DFT results

GGA-PBE gives L12 Ni₃Fe a net spin moment of 1.25 μB/atom. Experimentally, it has a saturation moment per atom of 1.183 μB (magnetic induction). MACE-MPA-0 (machine-learned potential) gives a nanosheet of TaS₂ (tantalum(IV) sulfide) (+1% biaxial strain in its plane) an energy difference ΔE with respect to the unstrained lattice of 2.379 meV atom⁻¹ and a mean in-plane 2D stress (positive = tensile) of 1.123 N/m. r²SCAN gives Bi₂RuFeO₆ (P4/mmm) (at 8 GPa) a computed energy band gap of 0.00 eV. MACE-MPA-0 (machine-learned potential) gives Fe₂PtNi (Cmmm) (+1.5% biaxial strain in the (010) plane) a cell volume per atom of 13.1 Å³/atom. GGA-PBEsol predicts that anatase-type zirconium oxide (I4₁/amd) (remark: without LO-TO splitting) has a highest phonon wavenumber at q = 0 (without LO–TO splitting) of 616 cm^-1. Experimentally, ZrO2 (monoclinic, P21/c) has a highest zone-centre phonon of 753 cm⁻¹ (powder, Raman spectroscopy). r²SCAN gives CoCrF₅ (Cmcm) a maximum local spin moment of 2.880 μ_B. Tersoff (force field) gives ordered Si₀.₅Ge₀.₅ (P6₃mc) (-4.5% biaxial strain in the (0001) plane) (remark: without LO-TO splitting) a highest phonon wavenumber at q = 0 (without LO–TO splitting) of 561 cm^-1. As measured, Si0.5Ge0.5 (diamond-type random alloy, Fd-3m) has a highest zone-centre phonon of 490 cm⁻¹ (film, 300 K, Raman scattering). GGA-PBEsol gives La₂PdCoSi₄ (Amm2) (at 4 GPa) a cell volume per atom of 17.7 Å³/atom.